First-principles data

Calculations on a neutral missing O atom (site 3 of 3) in orthorhombic Ca<sub>3</sub>MgO<sub>4</sub> (calcium magnesium oxide) [Pmmm, No. 47] (supercell size: 32 atoms, reference: pure elements) with r²SCAN yield a formation energy of 6.98 eV.
Calculations on a neutral missing In atom in orthorhombic MgRhIn<sub>2</sub> intermetallic [Cmcm, No. 63] (24-atom host supercell) with BEEF-vdW yield a N(E) within ~0.4 eV of E<sub>F</sub> of 0.403 states/eV per atom.
With TASK, we obtain for Fe substituting for Sn in Sr2SnO4 [P42/ncm] (1 in 4) a net spin magnetisation per cell of 4 μB and a maximum local spin moment of 3.607 μB.
Calculations on half-Heusler AuErPb with MS-B86bl yield a N(E) within ~0.4 eV of E<sub>F</sub> of 1.656 states/eV per atom, a spin polarization P close to the Fermi level of -80.52 % and a maximum local spin moment of 2.570 μB.
With r2SCAN+SOC, we obtain for the (11-20) surface of Y3PdAg2 [P-3m1] (10.0 Å film) a work function of 3.25 eV.
With HISS, we obtain for a (100)-oriented surface of tetragonal Be<sub>4</sub>B (beryllium boride) [P4/nmm, No. 129] (8.3 Å thick film) a N(E) within ~0.2 eV of E<sub>F</sub> of 0.143 states/eV per atom.
With r²SCAN, we obtain for the (110) surface of wolframite-type ScNbO4 [P2/c] (7.3 Å film) an IP of 6.99 eV.
With GGA-PBEsol, we obtain for orthorhombic S<sub>2</sub>SeY<sub>2</sub> [Immm, No. 71] an elastic-constant Debye temperature T<sub>D</sub> of 284.4 K.
Calculations on a (100) film of YIn6 (about 10 Å thick, with Ga for the outermost In) with GGA-PBEsol yield a mean nearest-neighbour distance of 2.832 Å, a thickness t measured between outermost atomic centres of 7.772 Å and a distance from a substituted site to the nearest host atom in the film of 2.785 Å.
Calculations on a (110)-oriented surface of cubic Pd<sub>2</sub>AuZn intermetallic [Fm-3m, No. 225] (4.4 Å thick film) with r²SCAN yield a work function of 5.02 eV.
Calculations on a Li-on-Ge substitution in L12 Fe<sub>3</sub>Ge (sublattice concentration 1/8) with r2SCAN+rVV10 (remark: doubtful) yield a net spin magnetisation per cell of 60.46 μB.
In the lab, Ga2Te5 (I4/m) shows a smallest direct gap of 1.36 eV (film, optical absorption corrected for scattering). With HSE, we obtain for a Ti-on-Te substitution (4-fold site) in tetragonal Ga<sub>2</sub>Te<sub>5</sub> (gallium telluride) [I4/m, No. 87] (sublattice concentration 1/40) a calculated largest spacing between adjacent energy levels near the Fermi level of 1.710 eV, a calculated gap between the highest occupied and lowest unoccupied levels of 1.710 eV, a net spin magnetisation per cell of 2 μB and a maximum local spin moment of 1.774 μB.
Calculations on a sheet of InAlS3 [Cmc21] (2 layers) with rVV10 yield a CBM depth below vacuum of 5.15 eV.
With HSE, we obtain for a Ga-on-Ti substitution (site 1 of 3) in monoclinic Li<sub>4</sub>Ti<sub>5</sub>O<sub>12</sub> (lithium titanium oxide) [C2/c, No. 15] (sublattice concentration 1/10) a calculated gap between the highest occupied and lowest unoccupied levels of 2.393 eV, a net spin magnetisation per cell of 1 μB and a maximum local spin moment of 0.814 μB.
With GGA-PBEsol, we obtain for a Pb-on-Al substitution in cubic Ac<sub>2</sub>VAlO<sub>6</sub> (actinium vanadium aluminum oxide) [Fm-3m, No. 225] (sublattice concentration 1/4) (remark: doubtful: the cell isn't fully relaxed) a ΔE<sub>sub</sub> of 9.91 eV.
Calculations on a (110)-oriented surface of tetragonal HfZr<sub>2</sub>Cu intermetallic [P4/mmm, No. 123] (6.7 Å thick film) with GGA-PBEsol yield a work function of 3.90 eV.